First-principles data

Task: estimate the r²SCAN+rVV10 result for Ag3 P1 Te4 in Pmn2₁, orthorhombic.
Answer: average volume per atom 30 Å³ per atom

Q: What does HSE give for SrSm2Mo4O16 in C2/c?
A: The average volume per atom is 14 Å³ per atom.

Q: What does r²SCAN give for the Al3 Pd5(100) surface in I4/mmm, tetragonal?
A: The specific surface energy is 1.5 J m⁻².

Q: What does r²SCAN give for the Pt2 Th1 Zn4(211) surface in P4₂/mnm, tetragonal?
A: The specific surface energy is 1.3 J m⁻².

Task: estimate the r²SCAN result for a H interstitial in C1 Ga1 Hf3 in Cmcm, orthorhombic.
Answer: binding energy of an extra hydrogen atom to the host lattice 0.86 eV, volume occupied by a single inserted H atom 0.6 Å3 and change in total magnetization of the cell upon insertion of one H atom 0.00 μ_B

Task: estimate the r²SCAN result for the (110) surface of AgCdInSe3 in C2221 (remark: on (110), next to Cd and Se).
Answer: E_a(H₂(g) dissociative adsorption, r2SCAN) 1.388 eV, DFT-r2SCAN reaction barrier for H₂ dissociation from the adsorbed molecular precursor 1.44 eV, E_TS for H₂ dissociation in r2SCAN 1.39 eV and E_ads(dissociated H₂, adjacent fragments, r2SCAN) 1.22 eV

Q: What does r²SCAN give for Al2 Cu3 Gd1 in Cmmm, orthorhombic?
A: The square root of the Fermi-surface average of v_F² is 6.18 10⁵ m/s, the intraband plasma frequency for a-axis polarisation is 5.02 eV, the ω_p,b is 4.77 eV and the plasma frequency for light polarized along c is 5.15 eV.

Q: What does r²SCAN give for InTi3N2 in P63/mmc?
A: The theoretical density is 6.25 g cm⁻³, the decomposition energy (negative if stable) is 19 meV/atom, the E_coh is 5.78 eV per atom and the DOS at the Fermi level is 0.55 per eV per atom.

Task: estimate the DD-RSH-CAM, as a correction to r²SCAN result for the (11-20) surface of AlSiCN in P3m1.
Answer: DD-RSH-CAM electron affinity 1.47 eV and E_vac − E_VBM (DD-RSH-CAM, lowest-energy surface) 6.45 eV

Task: estimate the DFT-LDA result for Al3 N4 Y1 in Cm, monoclinic.
Answer: average volume per atom 12 Å³ per atom

Q: What does r²SCAN give for Ag1 O4 Sc1 Sr2 in P4/mmm, tetragonal?
A: The hydrogenic donor ionization energy E_D is 67.9 meV, the donor Bohr radius is 4.9 Å and the static dielectric constant for point-charge screening is 24.5.

Q: What does r²SCAN+rVV10 give for Cu11 Th3 in Immm, orthorhombic?
A: The elongation ratio of the Wulff shape is 1.05, the flatness of the minimum-surface-energy crystal shape is 1.006, the Wulff area fraction of the main facet family is 38 %, the surface energy weighted by Wulff facet area fractions is 1.66 J m⁻², the ΔE_f (5 nm particle) is 0.081 eV per atom and the particle sphericity from the Wulff construction is 0.96.

Task: estimate the r²SCAN result for ilmenite-type ZnTiO₃ in R-3, rhombohedral.
Answer: high-frequency dielectric constant ε_∞ (r2SCAN) 5.27

Task: estimate the HSE result for O4 Sm2 Sr1 in Fd-3m, cubic (remark: 4f moments left out).
Answer: magnetic moment per atom 0.0 μB per atom

Q: What does r²SCAN+rVV10 give for B1 F7 Sn2 in Pnma, orthorhombic?
A: The self-trapped hole level depth is 3.08 eV and the self-trapping energy E_ST of a hole is 1.244 eV.

Task: estimate the r²SCAN+rVV10 result for Ge2 Rh3 Sr1 in P6/mmm, hexagonal.
Answer: average volume per atom 17 Å³ per atom

Q: What does r²SCAN+rVV10 give for B2 C2 Mg1 in Pnnm, orthorhombic?
A: The theoretical density is 2.54 g cm⁻³, the decomposition energy (negative if stable) is -113 meV/atom and the E_coh is 6.19 eV per atom.

Task: estimate the r²SCAN result for the C1 Pt2 Zr4(210) surface in Fd-3m, cubic.
Answer: specific surface energy 2.2 J m⁻²

Q: What does r²SCAN give for Cu47 Rh1 Sn16 in Cm, monoclinic?
A: The K_0 is 125 GPa.

Task: estimate the r²SCAN+rVV10 result for Na2 O2 Pb1 in P-1, triclinic.
Answer: theoretical density 5.78 g cm⁻³, decomposition energy (negative if stable) 27 meV/atom and E_coh 3.65 eV per atom

Task: estimate the r²SCAN result for the neutral S vacancy in Cu2 K2 S4 Zr1 in C2/m, monoclinic (under sulfur-rich conditions).
Answer: formation enthalpy 3.2 eV

When Ga3 Pt2 (P-3m1) is measured, the volume is 15.95 Å³/atom (diffraction).
Task: estimate the r²SCAN result for Ga3 Pt2 in P-3m1, trigonal.
Answer: average volume per atom 16 Å³ per atom

Q: What does r²SCAN give for the Ge1 Sc5 Te4(310) surface in I4/m, tetragonal?
A: The specific surface energy is 0.5 J m⁻².

Task: estimate the HSE result for KSbTeO6 in Imma.
Answer: calculated electronic band gap 3.0 eV